Computed values

revPBE+D3(BJ) gives zinc germanium nitride (P3m1) a G<sub>VRH</sub> of 63.60 GPa, a Young's modulus E in the Hill approximation of 165.8 GPa, a C11 of 236.9 GPa, a C12 of 109.5 GPa, a C13 of 67.96 GPa and a C33 of 300.6 GPa.

PET-MAD-S 1.6 (machine-learned potential) predicts that strontium zirconate (Pm-3m) (at 5 GPa) has a G<sub>VRH</sub> of 100.9 GPa, a Young's modulus E in the Hill approximation of 255.4 GPa, a C11 of 378.2 GPa, a C12 of 82.46 GPa, a C44 of 77.84 GPa and a Poisson's ratio (Voigt–Reuss–Hill average) of 0.265. When SrZrO3 (Pnma) at ambient pressure is measured, the Poisson's ratio is 0.25. When SrZrO3 (perovskite, Pnma) is measured, the Young's modulus is 169.5 GPa (ceramic, pressureless sintered, nanoindentation).

MACE-MPA-0 (machine-learned potential) gives spinel tricobalt tetraselenide a G<sub>VRH</sub> of 37.28 GPa, a Young's modulus E in the Hill approximation of 99.43 GPa, a C11 of 152.6 GPa, a C12 of 73.14 GPa, a C44 of 35.73 GPa and a Poisson's ratio (Voigt–Reuss–Hill average) of 0.334.

PBE+SOC predicts that wurtzite cadmium selenide (P6<sub>3</sub>mc) has a G<sub>VRH</sub> of 14.67 GPa, a Young's modulus E in the Hill approximation of 39.66 GPa, a C11 of 65.39 GPa, a C12 of 37.24 GPa, a C13 of 30.69 GPa and a C33 of 73.59 GPa. Experiment gives CdSe (P63mc) a shear modulus of 15.3 GPa, a Young's modulus of 42 GPa, a C11 of 74.1 GPa (hexagonal, single crystal, constant electric field), a C12 of 45.2 GPa, a C13 of 39.3 GPa (at room temperature, on a single crystal) and a C33 of 83.6 GPa (single crystal, 298 K).